DFT results

At the r2SCAN level, Ir6GeSi2 in P-6, hexagonal shows an average volume per atom of 14.3 Å³/atom.
At the PET-OMAD-S+D3(BJ) (machine-learned potential) level, Ga2In3ScN6 in Cm, monoclinic shows an average volume per atom of 13.6 Å³/atom.
According to r2SCAN, VTaCN in P4/mmm, tetragonal has an average volume per atom of 10.0 Å³/atom.
According to WC, 6H-SiC in P63mc, hexagonal has an average volume per atom of 10.5 Å³/atom. Experimentally, it has a volume of 10.36 Å³/atom (6-layer polytype, diffraction).
According to PW91, MgGeN2 in P3m1, trigonal (+1.6% uniaxial strain along [0001]) has an average volume per atom of 12.7 Å³/atom.
According to rSCAN, rock-salt RbI in Fm-3m (at 3 GPa) has an average volume per atom of 42.5 Å³/atom. Measurements on RbI (Fm-3m) at ambient pressure find a volume of 49.21 Å³/atom (diffraction).
According to revPBE, RuPtAgAl in F-43m has an average volume per atom of 15.5 Å³/atom.
According to PBE, AlGa2In3P6 in P3m1, trigonal has an average volume per atom of 23.6 Å³/atom.
At the EAM (force field) level, FeCu in P-6m2, hexagonal shows an average volume per atom of 11.9 Å³/atom.
According to LDA, SnPbSeTe in P4/mmm, tetragonal (+1% uniaxial strain along [110]) has an average volume per atom of 29.5 Å³/atom.
According to LDA, epsilon-Hf3N2 (+2% biaxial strain in the (0001) plane) has an average volume per atom of 13.6 Å³/atom.
According to PET-OMat-S (machine-learned potential), Ti2SnBa3O9 in P4/mmm, tetragonal (at 16 GPa) has an average volume per atom of 12.5 Å³/atom.